Q: What does DFT-PBEsol give for Sc3InN4 [Pm-3m, No. 221]?
A: The Poisson's ratio (Voigt–Reuss–Hill average) is 0.217, the longitudinal acoustic velocity (polycrystalline average) is 8.528 km/s, the transverse elastic wave velocity in the polycrystal is 5.129 km/s and the elastic Debye temperature θD is 745.7 K.

Experiment gives NbN (Fm-3m) a Poisson's ratio of 0.26 (sound velocity) and a Debye temperature of 363 K (calorimetric, heat capacity). Experiment gives NbN (hexagonal epsilon-NbN, P63/mmc) a longitudinal speed of sound of 8.77 km/s (ceramic, 300 K, ultrasonic interferometry) and a transverse speed of sound of 4.91 km/s (ceramic, 300 K, ultrasonic interferometry).
Q: What does DFT-PBE give for rock-salt niobium mononitride?
A: The Poisson's ratio (Voigt–Reuss–Hill average) is 0.324, the longitudinal acoustic velocity (polycrystalline average) is 7.602 km/s, the transverse elastic wave velocity in the polycrystal is 3.883 km/s and the elastic Debye temperature θD is 583.9 K.

Task: estimate the DFT-PBEsol result for BaSrMn2O6 [Fm-3m, No. 225] (remark: not the ground state).
Answer: Poisson's ratio (Voigt–Reuss–Hill average) 0.237, longitudinal acoustic velocity (polycrystalline average) 7.271 km/s, transverse elastic wave velocity in the polycrystal 4.267 km/s and elastic Debye temperature θD 628.0 K

Q: What does DFT-r2SCAN give for Hf4C3N [Pm-3m]?
A: The Poisson's ratio (Voigt–Reuss–Hill average) is 0.187, the longitudinal acoustic velocity (polycrystalline average) is 6.467 km/s, the transverse elastic wave velocity in the polycrystal is 4.013 km/s and the elastic Debye temperature θD is 572.3 K.

When CdO (Fm-3m) is measured, the Debye temperature is 255 K (NaCl structure, diffraction, neutral-atom scattering factors, X-ray Debye-Waller factors).
Q: What does DFT-PBE give for rock-salt cadmium(II) oxide?
A: The Poisson's ratio (Voigt–Reuss–Hill average) is 0.341, the longitudinal acoustic velocity (polycrystalline average) is 4.894 km/s, the transverse elastic wave velocity in the polycrystal is 2.402 km/s and the elastic Debye temperature θD is 335.8 K.

In experiments on RbF (Fm-3m), the Poisson's ratio is 0.299 (rock salt, 295 K, Hill average of single-crystal constants, ultrasonic pulse), the longitudinal speed of sound is 3.416 km/s (rock salt, 295 K, Hill average of single-crystal constants, ultrasonic pulse), the transverse speed of sound is 1.828 km/s (rock salt, 295 K, Hill average of single-crystal constants, ultrasonic pulse) and the Debye temperature is 221 K (rocksalt, calorimetric, low-temperature limit).
Q: What does SCAN give for RbF (rubidium fluoride) [Fm-3m, No. 225]?
A: The Poisson's ratio (Voigt–Reuss–Hill average) is 0.302, the longitudinal acoustic velocity (polycrystalline average) is 3.626 km/s, the transverse elastic wave velocity in the polycrystal is 1.932 km/s and the elastic Debye temperature θD is 229.0 K.

Q: What does DFT-r2SCAN give for Cu3Au-type ScIr3?
A: The Poisson's ratio (Voigt–Reuss–Hill average) is 0.298, the longitudinal acoustic velocity (polycrystalline average) is 5.024 km/s, the transverse elastic wave velocity in the polycrystal is 2.694 km/s and the elastic Debye temperature θD is 362.1 K.

Task: estimate the DFT-r2SCAN result for Li3NbS4 [P-43m, No. 215] (on the lattice of Li3CrS4).
Answer: Poisson's ratio (Voigt–Reuss–Hill average) 0.305, longitudinal acoustic velocity (polycrystalline average) 3.561 km/s, transverse elastic wave velocity in the polycrystal 1.885 km/s and elastic Debye temperature θD 212.8 K

Task: estimate the DFT-r2SCAN result for Cd3ZnTe4 [P-43m, No. 215].
Answer: Poisson's ratio (Voigt–Reuss–Hill average) 0.329, longitudinal acoustic velocity (polycrystalline average) 3.370 km/s, transverse elastic wave velocity in the polycrystal 1.703 km/s and elastic Debye temperature θD 176.8 K

Q: What does SCAN give for Li3AuO [Pm-3m, No. 221]?
A: The Poisson's ratio (Voigt–Reuss–Hill average) is 0.237, the longitudinal acoustic velocity (polycrystalline average) is 4.127 km/s, the transverse elastic wave velocity in the polycrystal is 2.422 km/s and the elastic Debye temperature θD is 347.0 K.

Q: What does rSCAN give for rock-salt barium telluride [Fm-3m, No. 225]?
A: The Poisson's ratio (Voigt–Reuss–Hill average) is 0.251, the longitudinal acoustic velocity (polycrystalline average) is 3.308 km/s, the transverse elastic wave velocity in the polycrystal is 1.908 km/s and the elastic Debye temperature θD is 177.9 K.

Task: estimate the DFT-PBEsol result for cubic perovskite cesium tin fluoride.
Answer: Poisson's ratio (Voigt–Reuss–Hill average) 0.334, longitudinal acoustic velocity (polycrystalline average) 3.821 km/s, transverse elastic wave velocity in the polycrystal 1.906 km/s and elastic Debye temperature θD 231.2 K

In the lab, Pt3In (Pm-3m) shows a Debye temperature of 272 K (Cu3Au type, calorimetric, extrapolated to 0 K).
Q: What does DFT-r2SCAN give for L12 Pt3In [Pm-3m]?
A: The Poisson's ratio (Voigt–Reuss–Hill average) is 0.354, the longitudinal acoustic velocity (polycrystalline average) is 4.201 km/s, the transverse elastic wave velocity in the polycrystal is 1.996 km/s and the elastic Debye temperature θD is 264.1 K.

In the lab, Sn (Fd-3m) shows a Debye temperature of 210 K (gray). In the lab, Sn (I41/amd) shows a longitudinal speed of sound of 3.43 km/s and a transverse speed of sound of 1.67 km/s (298 K). In the lab, Sn (bct, I41/amd) shows a Vickers hardness of 5 kgf/mm² (annealed). In the lab, Sn (tetragonal, I41/amd) shows a Poisson's ratio of 0.33 (298 K).
Task: estimate the DFT-PBE result for α-Sn [Fd-3m].
Answer: Poisson's ratio (Voigt–Reuss–Hill average) 0.259, Vickers hardness (empirical model) 3.122 GPa, longitudinal acoustic velocity (polycrystalline average) 3.439 km/s, transverse elastic wave velocity in the polycrystal 1.961 km/s and elastic Debye temperature θD 195.3 K

Measurements on CsCl (Pm-3m) find a Poisson's ratio of 0.27, a longitudinal speed of sound of 2.839 km/s (CsCl structure, polycrystal, derived from elastic constants and density, VRH average), a transverse speed of sound of 1.585 km/s (CsCl structure, polycrystal, derived from elastic constants and density, VRH average) and a Debye temperature of 174 K (CsCl structure, 0 K, calorimetric, low-temperature limit, low-temperature specific heat).
Q: What does DFT-PBEsol give for B2 cesium chloride?
A: The Poisson's ratio (Voigt–Reuss–Hill average) is 0.255, the longitudinal acoustic velocity (polycrystalline average) is 2.818 km/s, the transverse elastic wave velocity in the polycrystal is 1.615 km/s and the elastic Debye temperature θD is 165.6 K.

Task: estimate the DFT-PBE result for rock-salt scandium phosphide.
Answer: Poisson's ratio (Voigt–Reuss–Hill average) 0.232, longitudinal acoustic velocity (polycrystalline average) 7.368 km/s, transverse elastic wave velocity in the polycrystal 4.353 km/s and elastic Debye temperature θD 540.5 K

Q: What does DFT (LDA) give for GeSiO4 [F-43m]?
A: The Poisson's ratio (Voigt–Reuss–Hill average) is 0.355, the longitudinal acoustic velocity (polycrystalline average) is 8.751 km/s, the transverse elastic wave velocity in the polycrystal is 4.148 km/s and the elastic Debye temperature θD is 527.7 K.

Q: What does DFT-PBE give for antiperovskite La3PbC?
A: The Poisson's ratio (Voigt–Reuss–Hill average) is 0.235, the longitudinal acoustic velocity (polycrystalline average) is 3.947 km/s, the transverse elastic wave velocity in the polycrystal is 2.324 km/s and the elastic Debye temperature θD is 248.7 K.

Task: estimate the DFT (LDA) result for cubic potassium aluminate.
Answer: Poisson's ratio (Voigt–Reuss–Hill average) 0.347

Experiment gives CdTe (F-43m) a Poisson's ratio of 0.41 (zincblende), a longitudinal speed of sound of 3.35 km/s (zincblende), a transverse speed of sound of 1.7 km/s (zincblende, 300 K) and a Debye temperature of 158 K.
Q: What does DFT-PBEsol give for zinc-blende cadmium telluride [F-43m, No. 216]?
A: The Poisson's ratio (Voigt–Reuss–Hill average) is 0.344, the longitudinal acoustic velocity (polycrystalline average) is 3.233 km/s, the transverse elastic wave velocity in the polycrystal is 1.575 km/s and the elastic Debye temperature θD is 162.8 K.

Q: What does DFT-PBEsol give for Ga3Te4 [Fd-3m, No. 227]?
A: The Poisson's ratio (Voigt–Reuss–Hill average) is 0.399.

Q: What does PBE+D3(BJ) give for MgS (magnesium sulphide) [F-43m, No. 216]?
A: The Poisson's ratio (Voigt–Reuss–Hill average) is 0.361, the longitudinal acoustic velocity (polycrystalline average) is 6.363 km/s, the transverse elastic wave velocity in the polycrystal is 2.968 km/s and the elastic Debye temperature θD is 353.9 K.

As measured, AgCl (Fm-3m) has a Poisson's ratio of 0.41 (cerargyrite), a longitudinal speed of sound of 3.114 km/s (rock salt, 295 K, Hill average of single-crystal elastic constants, ultrasonic pulse), a transverse speed of sound of 1.206 km/s (rock salt, 300 K, Hill average of single-crystal constants, ultrasonic pulse) and a Debye temperature of 161 K (single crystal, from elastic constants).
Q: What does MS2 give for rock-salt AgCl [Fm-3m]?
A: The Poisson's ratio (Voigt–Reuss–Hill average) is 0.435, the longitudinal acoustic velocity (polycrystalline average) is 3.240 km/s, the transverse elastic wave velocity in the polycrystal is 1.102 km/s and the elastic Debye temperature θD is 134.8 K.

As measured, MgO (Fm-3m) has a Poisson's ratio of 0.18 (295 K, Voigt-Reuss-Hill average of measured elastic constants), a longitudinal speed of sound of 9.68 km/s (periclase), a transverse speed of sound of 6.05 km/s (Voigt-Reuss-Hill average of measured elastic constants) and a Debye temperature of 946 K (periclase, single crystal).
Q: What does LAK give for rock-salt magnesia?
A: The Poisson's ratio (Voigt–Reuss–Hill average) is 0.182, the longitudinal acoustic velocity (polycrystalline average) is 9.937 km/s, the transverse elastic wave velocity in the polycrystal is 6.197 km/s and the elastic Debye temperature θD is 967.5 K.

Experimentally, CdSe (P63mc) has a Poisson's ratio of 0.37, a longitudinal speed of sound of 3.63 km/s and a Debye temperature of 181 K. Experimentally, CdSe (hexagonal, class 6mm, P63mc) has a transverse speed of sound of 1540 m/s (piezoelectrically stiffened shear mode v4D).
Q: What does PW91 give for NaCl-type cadmium selenide?
A: The Poisson's ratio (Voigt–Reuss–Hill average) is 0.295, the longitudinal acoustic velocity (polycrystalline average) is 3.916 km/s, the transverse elastic wave velocity in the polycrystal is 2.113 km/s and the elastic Debye temperature θD is 244.8 K.

Q: What does DFT-PBEsol give for Ca4Te3Se [Pm-3m, No. 221]?
A: The Poisson's ratio (Voigt–Reuss–Hill average) is 0.239, the longitudinal acoustic velocity (polycrystalline average) is 4.264 km/s, the transverse elastic wave velocity in the polycrystal is 2.498 km/s and the elastic Debye temperature θD is 265.8 K.

Q: What does DFT-r2SCAN give for Ga2PAs [Pmn2_1, No. 31] (on the lattice of In2PAs) (remark: doubtful)?
A: The Poisson's ratio (Voigt–Reuss–Hill average) is -0.026.

Experiment gives TiC (Fm-3m) a Poisson's ratio of 0.199 (cubic, polycrystal, 293 K), a longitudinal speed of sound of 10.12 km/s (ceramic, ultrasonic pulse-echo), a transverse speed of sound of 6.1 km/s (ceramic, 96% dense, pulse-echo ultrasonic) and a Debye temperature of 860 K (calorimetric).
Q: What does DFT-PBEsol give for cubic titanium monocarbide?
A: The Poisson's ratio (Voigt–Reuss–Hill average) is 0.214, the longitudinal acoustic velocity (polycrystalline average) is 10.15 km/s, the transverse elastic wave velocity in the polycrystal is 6.124 km/s, the elastic Debye temperature θD is 938.7 K and the average vF is 5.611 10⁵ m/s.

Task: estimate the MS2 result for CeS [Fm-3m].
Answer: Poisson's ratio (Voigt–Reuss–Hill average) 0.272, longitudinal acoustic velocity (polycrystalline average) 5.064 km/s, transverse elastic wave velocity in the polycrystal 2.835 km/s and elastic Debye temperature θD 332.9 K

Task: estimate the PW91 result for SrI2 (strontium iodide) [Fm-3m, No. 225].
Answer: Poisson's ratio (Voigt–Reuss–Hill average) 0.357, longitudinal acoustic velocity (polycrystalline average) 2.818 km/s, transverse elastic wave velocity in the polycrystal 1.327 km/s and elastic Debye temperature θD 126.3 K

As measured, CaTiO3 (Pnma) has a Debye temperature of 750 K. As measured, CaTiO3 (perovskite, Pnma) has a Poisson's ratio of 0.25, a longitudinal speed of sound of 8.84 km/s (isotropic aggregate) and a transverse speed of sound of 5.07 km/s (isotropic aggregate value).
Task: estimate the PW91 result for cubic CaTiO3 [Pm-3m].
Answer: Poisson's ratio (Voigt–Reuss–Hill average) 0.253, longitudinal acoustic velocity (polycrystalline average) 9.045 km/s, transverse elastic wave velocity in the polycrystal 5.201 km/s and elastic Debye temperature θD 757.8 K

Task: estimate the PBE+U result for perovskite cesium calcium fluoride.
Answer: Poisson's ratio (Voigt–Reuss–Hill average) 0.262, longitudinal acoustic velocity (polycrystalline average) 4.577 km/s, transverse elastic wave velocity in the polycrystal 2.600 km/s and elastic Debye temperature θD 321.1 K